| Crystal | Symmetry | System | Theory | Calculated E$_{gap}$ [eV] | expt. |
|---|---|---|---|---|---|
| schafarzikite (FeSb$_2$O$_4$) | - | - | r2SCAN0 | 2.91 | - |
| CsCl-type CsAu | Pm$\bar{3}$m | r2SCAN-optimized structure | G0W0@HSE06 | 2.35 | band gap 2.5 eV |